Computed values

Task: estimate the r2SCAN+SOC result for K2Cr2TiS6 in C2/m.
Answer: orbital moments (spins along [0.72 1 −0.77], Cr) -0.016 μB and orbital moments (spins along [0.76 0.24 1], Cr) -0.016 μB

Task: estimate the r2SCAN+rVV10 result for Tl2Hg2PaI6 in C2/m, monoclinic.
Answer: field gradient Vzz (Hg) -3.43 ×10²¹ V/m², field gradient's asymmetry (Hg) 0.84, quadrupole coupling size (Hg) 32.1 MHz and highest NQR line (Hg) 17.9 MHz

Task: estimate the r²SCAN result for the 193Ir Mössbauer spectrum of Sc4CoIr2 in R-3m, rhombohedral.
Answer: quadrupole splitting (Ir) 0.12 mm/s, field gradient Vzz (Ir) 0.75 ×10²¹ V/m² and field gradient's asymmetry (Ir) 0.57

Task: estimate the r2SCAN+rVV10 result for Fe (110) (Im-3m) deposited on NbFeSb (110) (F-43m).
Answer: interface dipole 0.58 eV

Q: What does HSE06+SOC give for Sn4TeS3 in Pm?
A: The undoped Seebeck coefficient with scattering by density of states (300 K) is 148 μV/K.

Q: What does HSE06+SOC give for the junction between In0.5625Al0.4375As0.4375Sb0.5625 and In0.1875Al0.8125As0.4375Sb0.5625 on a (001) InAs substrate?
A: The electron barrier from the first layer into the second is 0.403 eV and the theoretical second layer's gap is 1.467 eV.

Q: What does r²SCAN give for BaSb2B2O7 in R32 (at 300 K)?
A: The frequency below which heat is carried in 100 nm grains (90%) is 183 cm-1.

Task: estimate the r²SCAN result for the 193Ir Mössbauer spectrum of La3Ir2Pd2Sn4 in Immm, orthorhombic.
Answer: quadrupole splitting (Ir) -0.89 mm/s, field gradient Vzz (Ir) -5.44 ×10²¹ V/m² and field gradient's asymmetry (Ir) 0.60

Q: What does r2SCAN+SOC give for LiCrH4 in I41/amd?
A: The magnetic anisotropy constant is -0.032 MJ/m³ and the magnetic anisotropy energy is -0.0081 meV per magnetic atom.

Task: estimate the r2SCAN+SOC result for MnRu2 in C2/m, monoclinic.
Answer: magnetic anisotropy constant 1.88 MJ/m³ and magnetic anisotropy energy 0.48 meV per magnetic atom

Task: estimate the r²SCAN result for NiRu2IrAl4 in R-3m, rhombohedral.
Answer: field gradient Vzz (Ir) -0.63 ×10²¹ V/m², field gradient's asymmetry (Ir) 0.00, quadrupole coupling size (Ir) 12.3 MHz and highest NQR line (Ir) 6.17 MHz

Task: estimate the r2SCAN+rVV10 result for NaCl (110) (Fm-3m) deposited on SiO2 (10-10) (P3_221).
Answer: work of separation 0.17 J/m², shortest distance across 3.06 Å and interface dipole 0.25 eV

Q: What does r²SCAN give for a neutral Hf monovacancy in Ca2Hf7O16 in R-3, rhombohedral (18f position, fractional coordinates 0.0, 0.37, 0.89, hafnium-rich environment)?
A: The formation energy is 14.65 eV.

Task: estimate the r2SCAN with HSE06 band edges result for a B self-interstitial in Na2BeB2O5 in C2/c, monoclinic (remark: further charges may be stable).
Answer: emission width at 300 K (hole capture at charge 0) 0.97 eV

Task: estimate the DD-RSH-CAM result for a F atom occupying a Te lattice site in rock-salt lead monotelluride in Fm-3m, cubic.
Answer: transition level above valence band (+1/-1) 0.82 eV and transition level below conduction band (+1/-1) 0.11 eV

Task: estimate the HSE06+SOC result for BaAuTeF in P4/nmm, tetragonal.
Answer: undoped conductivity over relaxation time (600 K) 1.4e-05 ×10¹⁸ per Ω m s

Q: What does r²SCAN give for the 197Au Mössbauer spectrum of Pd4AuAs in C2/m?
A: The quadrupole splitting (Au) is 1.29 mm/s, the field gradient Vzz (Au) is 11.0 ×10²¹ V/m² and the field gradient's asymmetry (Au) is 0.79.

Task: estimate the r2SCAN+rVV10 shifted to the HSE06 gap result for C22H22CoN4O6 in P-1, triclinic.
Answer: onset of direct absorption at 10 per μm 4.41 eV

Q: What does r2SCAN+SOC give for Sc3Co2In in P4/mmm, tetragonal?
A: The orbital moments (spins along c, In) is -0.003 μB and the orbital moments (spins along a, In) is -0.002 μB.

Task: estimate the r2SCAN+rVV10 result for a neutral In monovacancy in CuInTeS in Cc, monoclinic (indium chemical potential at its upper limit) (remark: ends as Cu on In's site, 4.4 Å from a vacancy of Cu).
Answer: formation energy 1.84 eV

Q: What does r2SCAN+SOC give for V2CrRh in P4/mmm, tetragonal?
A: The magnetic anisotropy constant is -0.12 MJ/m³ and the magnetic anisotropy energy is -0.013 meV per magnetic atom.

Task: estimate the r2SCAN+rVV10 with HSE06 band edges result for SiO2 (100) (P4_12_12) deposited on BiSe2 (100) (C2/m).
Answer: valence offset (film less substrate) -2.95 eV and conduction offset (film less substrate) 3.91 eV

Task: estimate the r²SCAN result for ScIrAs in P-62m.
Answer: field gradient Vzz (Ir) -6.49 ×10²¹ V/m² and field gradient's asymmetry (Ir) 0.43

Q: What does r2SCAN+rVV10 give for (O2)RhF6 in P-1?
A: The plasma frequency is 0.70 eV, the rms Fermi velocity is 1.09 ×10⁵ m/s, the resistivity times mean free path is 122 ×10⁻¹⁶ Ω m², the lowest plasma frequency is 0.29 eV, the highest plasma frequency is 1.02 eV and the resistivity times mean free path along best axis is 63.3 ×10⁻¹⁶ Ω m².

Q: What does r²SCAN give for the 193Ir Mössbauer spectrum of SrRhIrAs2 in I-4m2, tetragonal?
A: The quadrupole splitting (Ir) is 0.41 mm/s, the field gradient Vzz (Ir) is 2.67 ×10²¹ V/m² and the field gradient's asymmetry (Ir) is 0.00.

Q: What does r2SCAN+SOC give for CrMn2Si6 in C222?
A: The magnetic anisotropy constant is 0.091 MJ/m³ and the magnetic anisotropy energy is 0.030 meV per magnetic atom.

Q: What does r2SCAN+SOC give for Mn2TaGe in I4/mmm?
A: The magnetic anisotropy constant is 1.21 MJ/m³ and the magnetic anisotropy energy is 0.23 meV per magnetic atom.

Task: estimate the r²SCAN result for CsPoF6 in R-3m, rhombohedral.
Answer: volume 20.2 Å³/atom

Task: estimate the r2SCAN+rVV10 result for RbCaF3 (100) (Pm-3m) deposited on SiO2 (001) (P4_12_12).
Answer: work of separation 0.59 J/m² and interface dipole -1.70 eV

Task: estimate the GW (G0W0 from r2SCAN) result for Ag2GeS3 in Cmc2_1, orthorhombic.
Answer: theoretical band gap 1.89 eV
Measurements on it find a band gap of 1.98 eV (optical absorption edge).

Task: estimate the r2SCAN+SOC result for CrZn4 in I4/m, tetragonal.
Answer: orbital moments (spins along c, Cr) -0.014 μB and orbital moments (spins along a, Cr) -0.015 μB

Q: What does r²SCAN give for the 193Ir Mössbauer spectrum of Y3Mg2RuIr2Zn in Amm2, orthorhombic?
A: The quadrupole splitting (Ir) is 2.30 mm/s, the field gradient Vzz (Ir) is 14.0 ×10²¹ V/m² and the field gradient's asymmetry (Ir) is 0.63.